Computed values

double perovskite LiSr2ReO6 (#225)
functional: DFT (r2SCAN)
atomic volume: 12 Å³ per atom

NiSe (F-43m)
functional: rev-vdW-DF2
atomic volume: 19 Å³ per atom
experimental value: NiSe (P63/mmc): volume 15.51 Å³/atom (diffraction)

GaAlN2 (R-3m)
functional: DFT (r2SCAN)
atomic volume: 9 Å³ per atom

ordered Ge1.5Si1.5N4 (#6), +1.5% biaxial strain in the (100) plane
functional: DFT-PBEsol
atomic volume: 12 Å³ per atom